According to DFT (LDA), Rb2SnF6 (P-3m1) (remark: doubtful: it includes the strain energy of another functional's geometry) has a formation energy per atom of -2.88 eV atom⁻¹.
According to revTPSS, Zn₄Ga₂O₇ (No. 194) (remark: doubtful: it includes the strain energy of another functional's geometry) has a formation energy per atom of -1.54 eV atom⁻¹.
According to DFT (LDA), WMoO₆ (No. 38) (remark: doubtful: it includes the strain energy of another functional's geometry) has a formation energy per atom of -2.27 eV atom⁻¹.
According to rev-vdW-DF2, GeGa2Te4 (R-3m) has a formation energy per atom of -0.15 eV atom⁻¹.
At the DFT (LDA) level, LaZn (No. 221) shows a formation energy per atom of -0.27 eV atom⁻¹. Experiment gives it a formation enthalpy of -60 kJ/mol (give or take 0.053, at 298 K, by solution calorimetry in tin).
According to PET-OMat-S (machine-learned potential), GaAlN₂ (No. 123) has a formation energy per atom of -0.63 eV atom⁻¹.
At the DFT-PBEsol level, BaSrTi₂O₆ (No. 123) shows a formation energy per atom of -3.25 eV atom⁻¹.
At the DFT-PBE level, In₂Al₃BN₆ (No. 8) shows a formation energy per atom of -0.54 eV atom⁻¹.
According to rev-vdW-DF2, MgSnO₂ (No. 99) has a formation energy per atom of -1.97 eV atom⁻¹.
According to DFT-r2SCAN, NiRuCl₆ (No. 5) (remark: doubtful: it includes the strain energy of another functional's geometry) has a formation energy per atom of -0.84 eV atom⁻¹.
According to MS2, Mn6SnGe (P4/mmm) (remark: not the ground state; doubtful: it includes the strain energy of another functional's geometry) has a formation energy per atom of -0.05 eV atom⁻¹.
At the DFT (LDA) level, TiSiN₂O (No. 8) (remark: doubtful: it includes the strain energy of another functional's geometry) shows a formation energy per atom of -2.01 eV atom⁻¹.
According to DFT-PBE, Au₂PdSn₃ (No. 167) has a formation energy per atom of -0.24 eV atom⁻¹.
At the PET-OMAD-S (machine-learned potential) level, TiPd₂Hg (No. 225) shows a formation energy per atom of -0.44 eV atom⁻¹.
According to DFT-PBEsol, Rb₂PbO₃ (No. 63) has a formation energy per atom of -1.24 eV atom⁻¹.
According to PBE+D3(BJ), Y₂Bi₂PCl (No. 156) has a formation energy per atom of -0.79 eV atom⁻¹.